Simulation summary

Task: estimate the optB88-vdW result for Mo2S3 (space group P21/m).
Answer: formation energy -0.80 eV per atom
When it is measured, the formation enthalpy is -407 kJ/mol (298 K).

Task: estimate the vdW-DF-cx result for Sn4As3 (space group R-3m, No. 166).
Answer: formation energy -0.09 eV per atom

Q: What does r²SCAN+D3 give for Ni3S2 (space group R32)?
A: The formation energy is -0.45 eV per atom.
Experiment gives Ni3S2 (R32) a formation enthalpy of -216 kJ/mol (298.15 K, high-temperature oxide-melt solution calorimetry).

Q: What does PBE+D3 give for Ba5(BO3)3F (space group Pnma, No. 62)?
A: The formation energy is -2.98 eV per atom.

Q: What does RPBE give for rock-salt LiCl (space group Fm-3m, No. 225)?
A: The formation energy is -1.76 eV per atom.
When it is measured, the formation enthalpy is -409 kJ/mol (298 K, thermochemical tables).

Q: What does HSE06 give for B3 BeSe?
A: The formation energy is -0.94 eV per atom.

Q: What does PET-OMat (a learned potential that was trained on PBE), at its own relaxed structure and not DFT's give for monoclinic CuF2 (space group P2_1/c, No. 14)?
A: The formation energy is -1.51 eV per atom.
In experiments on it, the formation enthalpy is -539 kJ/mol (298 K).

Task: estimate the r²SCAN result for L12 ScRh3.
Answer: formation energy -0.65 eV per atom
Experiment gives it a formation enthalpy of -207 kJ/mol (give or take 0.015, by direct synthesis calorimetry).

Q: What does HSE06+D3 give for PrB6 (space group Pm-3m)?
A: The formation energy is -0.56 eV per atom.

Task: estimate the RPBE result for CsCuS6 (space group P-1, No. 2) (remark: it relaxed far from the starting structure).
Answer: formation energy -0.30 eV per atom

Task: estimate the revPBE result for Sr(OH)2 (space group Pnma) (remark: it relaxed far from the starting structure).
Answer: formation energy -1.72 eV per atom
As measured, it has a formation enthalpy of -228.7 kcal/mol (298 K).

Q: What does OFR2 give for beta-GaS (space group P6_3/mmc, No. 194)?
A: The formation energy is -0.71 eV per atom.
Experimentally, GaS (P63/mmc) has a formation enthalpy of -46.4 kcal/mol (298 K, combustion calorimetry).

Q: What does optB88-vdW give for cuprostibite (Cu2Sb)?
A: The formation energy is 0.05 eV per atom.
As measured, it has a formation enthalpy of -12 kJ/mol (thermochemical compilation).

Task: estimate the RPBE result for cubic double perovskite Ba2YTaO6.
Answer: formation energy -2.99 eV per atom

Q: What does B3LYP give for CaMg2Bi2 (space group P-3m1)?
A: The formation energy is -0.78 eV per atom.

Task: estimate the rev-vdW-DF2 result for B2 YRh.
Answer: formation energy -0.86 eV per atom
Experimentally, it has a formation enthalpy of -152.2 kJ/mol, or -0.7887 eV/atom (powder, direct synthesis calorimetry at 1473 K).

Task: estimate the LAK result for WAl4 (space group Cm, No. 8).
Answer: formation energy -0.13 eV per atom

Q: What does PBEsol give for cubic perovskite KNiF3?
A: The formation energy is -2.18 eV per atom.

Task: estimate the SCAN result for Hf3Si2 (space group P4/mbm, No. 127).
Answer: formation energy -0.78 eV per atom

Q: What does HSE06, corrected for spin-orbit coupling give for NbI5 (space group P-1, No. 2)?
A: The formation energy is -0.51 eV per atom.
In the lab, NbI5 (phase not stated) shows a formation enthalpy of -64.6 kcal/mol (298 K).

Task: estimate the BEEF-vdW result for K2SiO3 (space group P2_1/c, No. 14).
Answer: formation energy -2.36 eV per atom
In the lab, K2SiO3 (phase not stated) shows a formation enthalpy of -372.5 kcal/mol (298 K, crystalline, from the elements).

Task: estimate the SCAN result for Zr2InC MAX phase (space group P63/mmc).
Answer: formation energy -0.85 eV per atom

Task: estimate the LAK result for EuCdGeSe4 (space group Ama2, No. 40).
Answer: formation energy -1.00 eV per atom

Q: What does r²SCAN+rVV10 give for HfAu3 (space group Pmmn, No. 59)?
A: The formation energy is -0.52 eV per atom.

Task: estimate the RPBE result for A15 V3Ga.
Answer: formation energy -0.17 eV per atom

Q: What does SCAN give for K2CuIn3Se6 (space group C2/c, No. 15)?
A: The formation energy is -0.88 eV per atom.

Q: What does HSE06 give for TlTaS3 (space group Pnma)?
A: The formation energy is -0.88 eV per atom.

Task: estimate the r²SCAN, corrected for spin-orbit coupling result for Na3Sn2ClF6 (space group R-3c, No. 167).
Answer: formation energy -2.57 eV per atom

Task: estimate the PBEsol result for Ti2SnC MAX phase (space group P63/mmc).
Answer: formation energy -0.81 eV per atom

Q: What does LAK give for K2AgVS4 (space group Fddd, No. 70)?
A: The formation energy is -1.14 eV per atom.

Q: What does vdW-DF2 give for Au2HfAl (space group Fm-3m, No. 225)?
A: The formation energy is -0.43 eV per atom.

Task: estimate the SCAN result for Ce3Al (space group P6_3/mmc, No. 194).
Answer: formation energy -0.23 eV per atom
When it is measured, the formation enthalpy is -22 kcal/mol (298 K).